Computed values

HSE06 predicts that Cs3ZnBr5 (space group I4/mcm) has a calculated energy gap of 4.98 eV. r2SCAN+rVV10 predicts that tetragonal AgCu4O5 (space group #87) has a bulk modulus B of 124 GPa. r2SCAN+rVV10 predicts that ε-Ag3Sn has a modulus of rigidity of 29 GPa and a modulus of elasticity of 80 GPa. Measurements on it find a Young's modulus of 75 GPa (nanoindentation). r2SCAN predicts that rhombohedral MgTa2O6 (space group #146) has an E_f of -3.09 eV per atom. r2SCAN predicts that the (110) surface of PbMg8Cd15Zn8O32 (space group C2/m) has a surface energy of 0.65 J/m². the study of doping limits (r2SCAN, against HSE06's band edges) predicts that TiSi11N16 (space group Pm) has a CBM energy minus n-type Fermi-level pinning energy of -0.11 eV. HSE06 predicts that K8Na3GaAl4F24 (space group Pm-3m) has a calculated energy gap of 5.42 eV. r2SCAN+rVV10 predicts that monoclinic PbZn(BO3)2 (space group #14) has a modulus of rigidity of 65 GPa and a modulus of elasticity of 170 GPa. r2SCAN predicts that rhombohedral ThCo3 (space group #166) has a bulk modulus B of 105 GPa. the study of adsorption in HSE06 (starting from r2SCAN's structures) predicts that the (110) surface of zinc-blende GaN (space group F-43m) (slab: large) (remark: at this coverage) has an energy of hydrogen adsorption with the Heyd–Scuseria–Ernzerhof (HSE06) functional of -0.31 eV. RPBE gives orthorhombic ZrNiSb (space group #62) (compare: mixture) a RPBE band gap of 0.00 eV. r2SCAN+rVV10 predicts that orthorhombic Ba4Sc8Ru3RhSb4 (space group #65) has a magnetization M of 0.00 μB per atom. r2SCAN+rVV10 predicts that orthorhombic K5SbH3I (space group #26) has a magnetization M of 0.00 μB per atom. r2SCAN+U predicts that monoclinic CaCoSi2O6 (space group #15) has an E_f of -2.89 eV per atom. r2SCAN gives cubic ZnAl7As8 (space group #216) an E_f of -0.54 eV per atom. r2SCAN+rVV10 predicts that orthorhombic NdAsS (space group #62) (remark: 4f moments left out) has a magnetization M of 0.00 μB per atom. r2SCAN predicts that fergusonite YTaO4 (space group #15) has a volume of 12.3 Å3/atom. In experiments on YTaO4 (P2/c), the volume is 12.21 Å³/atom (diffraction). r2SCAN, against HSE06's band edges predicts that an As_Se center in orthorhombic La4O4SeS2 (space group #38) has a deepest defect level measured from the nearest band edge of 1.08 eV and a dopant acceptor level above the VBM of 1.08 eV. r2SCAN predicts that tetragonal NaBeAsO4 (space group #82) has a high-frequency relative permittivity of 2.62, a lowest optical phonon frequency ω_opt(Γ) of 132 cm-1 and a maximum zone-center phonon frequency with LO-TO splitting of 981 cm-1. PBEsol gives tetragonal TaW2Ge (space group #129) a density of 16.19 g/cm3, an energy relative to the most stable decomposition products of 98 meV per atom and a N(EF) of 0.31 per eV per atom. r2SCAN predicts that hexagonal Zr2W3Si(0001) surface (space group #194) has a surface energy of 2.46 J/m². HSE06 gives DyYF6 (space group P321) a density of 6.59 g/cm3 and an energy relative to the most stable decomposition products of 38 meV per atom. r2SCAN predicts that CaIrO4 (space group P21) has a maximum local magnetic moment of 0.82 μB, a saturation magnetization of 0.00 T, a Fermi-level spin polarization magnitude of 0.00 % and a ferromagnetic stabilization energy relative to the lowest competing magnetic order of -55 meV per magnetic atom. the study of a defect (r2SCAN+rVV10, against HSE06's band edges, with one trapped carrier's self-interaction removed) predicts that a N_O center in triclinic HfZr3Sn4O12 (space group #1) has a ΔHf of the defect at EF = E_VBM + Eg/2 in its most favorable growth limit of 1.55 eV. HSEsol gives orthorhombic Mg4AgP3 (space group #44) an E_f of -0.58 eV per atom. HSE06 predicts that rhombohedral LaYbYHfSe6 (space group #146) has a calculated Eg^dir of 1.72 eV and a calculated electronic band gap Eg with SOC included of 1.12 eV. r2SCAN gives hexagonal Ba3SbBO3(11-24) surface (space group #194) a surface energy of 0.67 J/m². r2SCAN+D4 predicts that Ta37Se30 (space group Pm) (remark: the magnetic order is undecided) has a magnetization M of 0.01 μB per atom. r2SCAN gives ZnAl2GeN4 (space group P-42m) a volume of 10.8 Å3/atom. r2SCAN gives tetragonal Rb2MgBr2Cl2 (space group #139) a modulus of rigidity of 9 GPa and a modulus of elasticity of 24 GPa. r2SCAN+U gives tetragonal Ba4Cu3ReO12 (space group #139) a modulus of rigidity of 36 GPa and a modulus of elasticity of 96 GPa. HSE06 predicts that tetragonal Au2MoO4 (space group #132) has a calculated energy gap of 0.82 eV.